According to PBE+D3(BJ), MoPBr in P63mc has a formation energy from the elements of -0.31 eV/atom.
According to PBEsol, Mo2Ga5 in P4/mbm (remark: doubtful: it includes the strain energy of another functional's geometry) has a formation energy from the elements of -0.13 eV/atom.
At the PBEsol level, Ca2Cl3F in Pn-3m shows a formation energy from the elements of -2.66 eV/atom.
At the PBEsol level, In10SbP3As6 in P1 shows a formation energy from the elements of -0.17 eV/atom.
According to r2SCAN+D3(BJ)-ATM, Pd3CuSn4 in P-3m1 has a formation energy from the elements of -0.39 eV/atom.
According to PBE, ordered CuGa0.5Al0.5O2 in C2/m has a formation energy from the elements of -1.69 eV/atom.
According to LDA, TiMo3N4 in P-6m2 (remark: doubtful: it includes the strain energy of another functional's geometry) has a formation energy from the elements of -1.15 eV/atom.
According to PBE+D3(BJ), a sheet of HfZrSnSe6 in Cm (1 layer) has a formation energy from the elements of -0.89 eV/atom.
As measured, AgInTe2 (I-42d) has a formation enthalpy of -115 kJ/mol (at 298 K, by electromotive force measurements). At the PBE level, silver indium telluride (AgInTe2) in R3m shows a formation energy from the elements of -0.24 eV/atom.
At the LDA level, ordered AgTa0.5Nb0.5O3 in R-3 (remark: doubtful: it includes the strain energy of another functional's geometry) shows a formation energy from the elements of -2.27 eV/atom.
Experiment gives MgSe (phase not stated) a formation enthalpy of -65.2 kcal/mol (298 K). At the r2SCAN level, B4 magnesium selenide (remark: doubtful: it includes the strain energy of another functional's geometry) shows a formation energy from the elements of -1.48 eV/atom.
At the revPBE level, MgScAlO4 in R3m (remark: doubtful: it includes the strain energy of another functional's geometry) shows a formation energy from the elements of -2.98 eV/atom.
According to PET-OMat-S (machine-learned potential), ordered Hf0.25Zr0.75Ge0.5Si1.5 in C2 has a formation energy from the elements of -0.52 eV/atom.
At the r2SCAN+D4 level, ordered InAl0.5Ga0.5S3 in R3 (remark: doubtful: it includes the strain energy of another functional's geometry) shows a formation energy from the elements of -0.88 eV/atom.
According to revPBE+D3(BJ), CdZnSe2 in R3m (remark: doubtful: it includes the strain energy of another functional's geometry) has a formation energy from the elements of -0.54 eV/atom.
According to PBE, Al6As5P in Cm has a formation energy from the elements of -0.51 eV/atom.